With r2SCAN+rVV10, we obtain for AlPSiS [P3m1] (in the AlAsSiS lattice) a calculated energy band gap of 1.36 eV.

With TM, we obtain for RuCu₂Al [F4̄3m] a DOS near EF (about ±0.2 eV) of 0.381 states/eV per atom and an average Fermi velocity of 4.885 10⁵ m/s.

Calculations on ZnO [P63mc] (+1% biaxial strain in the (11-20) plane) with PET-MAD-S 1.6 (machine-learned potential) (remark: without LO-TO splitting) yield an ω_max(Γ) of 554 cm-1.

Calculations on TiMg₂ [P6/mmm] with DFT-LDA yield a DOS near EF (about ±0.2 eV) of 1.231 states/eV per atom and an average Fermi velocity of 2.265 10⁵ m/s.

With rSCAN, we obtain for KAgTe [P6̄m2] an average volume per atom of 32.4 Å3/atom.

With r2SCAN+SOC, we obtain for TiCu₄ZnAl₂ [P4/mmm] an average volume per atom of 13.1 Å3/atom.

Calculations on Cs₂AgCl₇ [I4/mmm] (+0.8% [001] uniaxial strain) with r²SCAN (remark: without LO-TO splitting) yield an ω_max(Γ) of 352 cm-1.

With DSH, we obtain for KInS₂ [I4̄m2] a calculated energy band gap of 3.38 eV.

Calculations on MgWO₄ [P2₁/c] with HSE yield an average volume per atom of 26.8 Å3/atom. When MgWO4 (P2/c) is measured, the volume is 10.98 Å³/atom (diffraction).

With r²SCAN, we obtain for NaAl₂S₃I [Cm] (biaxial ε∥ = -1.5%, (001) plane) (remark: without LO-TO splitting) an ω_max(Γ) of 494 cm-1.

Calculations on Ta4Au [Fmmm] (-3% biaxial strain in the (010) plane, other dimensions held) with GGA-PBEsol yield a DOS near EF (about ±0.2 eV) of 0.845 states/eV per atom, a strain energy Es of 49.21 meV/atom and a ⟨σ∥⟩ (tension positive) of -16.57 GPa.

With MACE-MPA-0 (machine-learned potential), we obtain for NbRuCu [P6₃/mmc] a formation energy from the elements of 0.03 eV/atom.

Calculations on ScAlPAs [P4̄m2] with GGA-PBEsol yield a directionally averaged hole effective mass (harmonic mean) of 0.832 m0, a C11 of 105.1 GPa, a C12 of 36.78 GPa, a C13 of 59.11 GPa and a C33 of 106.4 GPa.

With WC, we obtain for ReFe₂In [Fm3̄m] a total magnetic moment per atom of 0.53 μB/atom.

With HSE, we obtain for TaIr₂Ni [P4/mmm] a C13 of 242.9 GPa, a C33 of 482.9 GPa, a C44 of 182.6 GPa, an isotropic Poisson ratio (VRH) of 0.290, a longitudinal sound speed in the polycrystalline material of 5.286 km/s and a polycrystalline transverse sound velocity of 2.873 km/s.

Calculations on NaAgPbCdCl₆ [R3] with DD-RSH-CAM+SOC yield a calculated energy band gap of 5.41 eV.